{"formula": "MgAgAs-type NiLuSb", "case": "under biaxial strain of +3.6% in the (111) plane, other dimensions fixed", "xc": "PBE0", "computed smallest direct gap [eV]": 1.857}
{"formula": "PtMn3", "sg": "Pm-3m", "xc": "DFT (PBEsol)", "remark": "not the ground state", "electron spin polarization in an energy window around E_F [%]": 15.67, "maximum local spin moment [μB]": 0.544, "observed": "ordered moment 3 μB (for Mn, give or take 0.3, at 77 K, by neutron diffraction, on a powder)"}
{"formula": "orthorhombic AlIn3N2P2", "sg": "Cmm2", "xc": "SCAN", "computed band gap [eV]": 0.00}
{"formula": "tetragonal Ru2TaTi", "sg": "P4/mmm", "case": "with the lattice vectors of TiWRu2", "xc": "DFT (PBE)", "DOS near E_F (about ±0.2 eV) [states/eV per atom]": 0.787, "⟨v_F⟩ [10⁵ m/s]": 4.104}
{"formula": "LaAgOSe", "sg": "P3m1", "xc": "DFT-LDA", "heat of formation [eV per atom]": -1.78}
{"formula": "cubic Ni2Sc", "sg": "Fd-3m", "xc": "vdW-DF-C09", "DOS near E_F (about ±0.2 eV) [states/eV per atom]": 0.706}
{"formula": "monoclinic RhNiCl6", "sg": "C2", "xc": "PBE+D3(BJ)", "density [g/cm^3]": 3.659, "mean nearest-neighbour distance [Å]": 2.314, "a [Å]": 5.908, "b [Å]": 10.27, "c-axis length [Å]": 5.911, "conventional unit-cell parameter β [deg]": 108.7}
{"formula": "orthorhombic TiThB4", "sg": "Cmmm", "xc": "r2SCAN meta-GGA", "heat of formation [eV per atom]": -0.73}
{"formula": "cubic Ni2FeO4", "sg": "Fd-3m", "xc": "DFT (PBEsol)", "remark": "doubtful", "DOS near E_F (about ±0.4 eV) [states/eV per atom]": 0.820}
{"formula": "monoclinic NbTaLi2O6", "sg": "C2/m", "case": "ε_[100] = +1.2%, uniaxial", "xc": "DFT (PBEsol)", "largest Nb–ligand distance in the first coordination shell [Å]": 2.036, "average strain perpendicular to the loading direction [%]": -0.222}
{"formula": "monoclinic Al3AsSb2", "sg": "Cm", "xc": "PET-OMat-S (machine-learned potential)", "V/N [A^3/atom]": 27.9}
{"formula": "orthorhombic ordered GeS0.75Se0.25", "sg": "Cmmm", "xc": "DFT (PBE)", "lowest Γ-point phonon frequency excluding acoustic modes (imaginary reported as negative) [1/cm]": -125.9}
{"formula": "HfMoS4", "case": "free-standing 2D crystal", "xc": "DFT (PBE)", "mean nearest-neighbour distance [Å]": 2.461, "separation of the outermost nuclei along the surface normal [Å]": 3.171, "a [Å]": 3.334, "b [Å]": 5.900, "mean distance between the hafnium site and the 6 closest atoms [Å]": 2.547}
{"formula": "CdAs2O6", "sg": "P-31m", "xc": "DFT (PBEsol)", "remark": "without LO-TO splitting", "ω_max(Γ) [1/cm]": 723}
{"formula": "orthorhombic SnAl2O5", "sg": "Cmcm", "xc": "DFT (PBE)", "remark": "doubtful", "reciprocal of the direction-averaged inverse hole effective mass [m_e]": 2.368}
{"formula": "orthorhombic NiPdPtCo", "sg": "Cmmm", "xc": "WC", "net magnetic moment μ [Bohr magnetons per atom]": 0.80}
{"formula": "tetragonal Zn4PbS5", "sg": "I-4m2", "case": "with the lattice vectors of CdZn4S5", "xc": "DFT (PBE)", "computed band gap [eV]": 1.33}
{"formula": "cubic AgNi3N", "sg": "Pm-3m", "xc": "DFT (PBEsol)", "heat of formation [eV per atom]": -0.07}
{"formula": "InGaS2", "case": "sheet, -3% biaxial strain in its plane", "xc": "PW91", "computed smallest direct gap [eV]": 2.412}
{"formula": "trigonal ordered Cd0.5Zn0.5S", "sg": "P3m1", "xc": "PBEsol+D3", "effective mass of electrons [m_e]": 0.15}
{"formula": "rhombohedral NbLiO3", "sg": "R3c", "xc": "DFT (PBEsol)", "static ε_r": 38.5, "observed": "static permittivity 28 (single crystal, 298 K, component along modulating field)"}
{"formula": "orthorhombic TaTiSi2", "sg": "Pmm2", "xc": "r2SCAN meta-GGA", "density [g/cm^3]": 7.742, "mean nearest-neighbour distance [Å]": 2.658, "a [Å]": 2.921, "b [Å]": 4.143, "c-axis length [Å]": 5.052, "mean distance between the tantalum site and the 12 closest atoms [Å]": 2.805}
{"formula": "AlMn2B2 MAB phase", "sg": "Cmmm", "xc": "r2SCAN meta-GGA", "remark": "doubtful: it includes the strain energy of another functional's geometry", "heat of formation [eV per atom]": -0.36}
{"formula": "2H-SiC", "sg": "P63mc", "case": "started as wurtzite", "xc": "DFT-LDA", "remark": "doubtful: it includes the strain energy of another functional's geometry", "energy relative to the P63mc (form 1) phase [meV per atom]": 3.47}